First-principles data

DFT-PBE gives YScO3 (Pnma) (+3% biaxial strain in the (001) plane) a hole conductivity effective mass (directional harmonic mean) of 1.101 m_0, an E_strain of 18.82 meV atom⁻¹ and a half-trace of the in-plane stress tensor (compression negative) of 7.949 GPa.

DFT-PBE gives δ-hafnium mononitride (under 1.5 GPa) (remark: without LO-TO splitting) a maximum zone-center phonon frequency (no LO-TO splitting) of 493 cm-1.

SevenNet-l3i5 (machine-learned potential) gives ZrSiC2 (P4/mmm, tetragonal) (remark: doubtful: it relaxed to a cell whose proportions differ from the given one's by over 8%; without LO-TO splitting) a maximum zone-center phonon frequency (no LO-TO splitting) of 729 cm-1.

In experiments on Mo (Im-3m), the bulk modulus is 261.2 GPa (bcc, polycrystal, 298 K). DFT (LDA) predicts that molybdenum has a bulk elastic modulus of 290 GPa.

HSE06@PBE gives Sn3Ge2SiN8 (Pm, monoclinic) a calculated VBM–CBM gap of 2.00 eV.

HSE06@PBE gives SnSiO4 (Pmn21) a calculated direct band gap of 3.889 eV.

PBE0@PBE gives hexagonal GeSb4Te7 (P-3m1) (remark: doubtful: the step to a band edge, which was taken from another method's bands, may not hold here) a calculated direct band gap of 0.738 eV.

Experimentally, Gd2O3 (Ia-3) has a volume of 15.70 Å³/atom (diffraction). SevenNet-0+D3(BJ) (machine-learned potential) gives A-type gadolinium(III) oxide a volume per atom of 14.1 Å³ per atom.

DFT (LDA) predicts that Al3AsSb2 (Imm2, orthorhombic) (+1.6% isotropic strain within the (001) plane) has a d_max from Sb to its first coordination shell of 2.669 Å and a perpendicular strain ε⊥ along the (001) normal of -1.682 %.

DFT (LDA) predicts that a sheet of InGaSSe has a frequency of the lowest Γ-point optical mode (negative values denote imaginary frequencies) of 52.03 cm-1.

Measurements on LuTaO4 (P2/c) find a volume of 11.92 Å³/atom (diffraction). DFT-PBEsol predicts that lutetium orthotantalate (Pc, monoclinic) has a volume per atom of 12.0 Å³ per atom.

HSEsol gives Ni2GeO4F2 (Pnma) a largest local spin magnetic moment μ_spin of 0.883 μ_B.

Experimentally, TiO2 (I41/amd) has a formation enthalpy of -939.7 kJ/mol (anatase, 298 K). WC gives titania (anatase) an E_f of -3.11 eV/atom.

DFT-PBEsol predicts that SiSn (R3m, rhombohedral) has a volume per atom of 26.9 Å³ per atom.

DFT-PBE predicts that Nb5C2N3 (R-3m, rhombohedral) (under biaxial strain of +3% in the (10-10) plane, other dimensions fixed) (remark: doubtful) has a DOS within ~0.2 eV of EF of 0.429 states/eV per atom.

Experiment gives Sn (I41/amd) a volume of 27.05 Å³/atom (diffraction). DFT (LDA) gives body-centered cubic elemental tin a volume per atom of 25.3 Å³ per atom.

DFT-r2SCAN gives Ge3SiO8 (C2/m) an electron band mass of 0.30 m_0.

GFN1-xTB (tight binding) gives SnGeSi14 (P-4m2, tetragonal) (remark: without LO-TO splitting) a maximum zone-center phonon frequency (no LO-TO splitting) of 452 cm-1.

DFT-PBE predicts that a sheet of ReWS2Se2 (in the unit cell of NbWS2Se2) has a DOS within ~0.2 eV of EF of 0.480 states/eV per atom, a spin polarisation near the Fermi level of 3.04 % and a largest local spin magnetic moment μ_spin of 0.072 μ_B.

LAK predicts that a sheet of Sb2SeTe2 (biaxially strained in plane by -3%) (remark: doubtful) has an ionisation energy of 4.44 eV.

PET-OMat-S (machine-learned potential) predicts that silver aluminium telluride (P-3m1, trigonal) (+1.5% isotropic strain within the (0001) plane) has a frequency of the lowest Γ-point optical mode (negative values denote imaginary frequencies) of 48.57 cm-1.

optB88-vdW predicts that 3R-tungsten disulphide (R3m, rhombohedral) (+1% isotropic strain within the (10-10) plane) has a frequency of the lowest Γ-point optical mode (negative values denote imaginary frequencies) of 285.9 cm-1.

DFT (LDA) gives CdIn2SnO6 (P-6m2, hexagonal) a volume per atom of 13.3 Å³ per atom.

DFT-r2SCAN predicts that Ge2Sb2S5 (Cm) (-2% biaxial strain in the (001) plane) has a unit-cell edge length a of 12.04 Å, a cell parameter along the b axis of 5.368 Å, a cell parameter along the c axis of 8.535 Å, a mass per unit volume of 4.351 g/cm³, a mean distance to the closest neighbouring atom of 2.486 Å and a shortest S–neighbor distance in the first coordination shell of 2.403 Å.

In the lab, TiS (P63/mmc) shows a volume of 15.18 Å³/atom (diffraction). vdW-DF-C09 gives titanium(II) sulfide (P6_3/mmc, hexagonal) a volume per atom of 14.5 Å³ per atom.

DFT-PBEsol predicts that Mo2CoPdSi2 (R-3m, rhombohedral) has a DOS within ~0.2 eV of EF of 0.671 states/eV per atom.

RPBE gives InAlPAs (P3m1, trigonal) (+1% isotropic strain within the (0001) plane) a calculated direct band gap of 0.965 eV.

PET-MAD-S 1.6 (machine-learned potential) predicts that Au4SnSb (R3, rhombohedral) has a volume per atom of 20.6 Å³ per atom.

HSEsol gives cubic perovskite caesium magnesium fluoride (-1.5% uniaxial deformation along [111]) a calculated VBM–CBM gap of 8.93 eV.

LAK gives Ni3AgInBi (P3m1, trigonal) (remark: doubtful: it includes the strain energy of another functional's geometry) an E_f of 0.30 eV/atom.

PET-MAD-S 1.6+D3(BJ) (machine-learned potential) predicts that PbSnP2 (R3m, rhombohedral) (under biaxial strain of +4.5% in the (0001) plane, other dimensions fixed) has a frequency of the lowest Γ-point optical mode (negative values denote imaginary frequencies) of 38.83 cm-1.

PET-MAD-S 1.6+D3(BJ) (machine-learned potential) predicts that rock-salt magnesium telluride (P3221 before optimization) has a shear modulus (VRH average) of 32.62 GPa, an isotropic Young's modulus in the Voigt–Reuss–Hill (VRH) scheme of 79.55 GPa, a stiffness matrix element C11 of 95.88 GPa, a stiffness matrix element C12 of 22.91 GPa, a stiffness matrix element C44 of 30.27 GPa and an E − E_rocksalt of 0.00 meV atom⁻¹.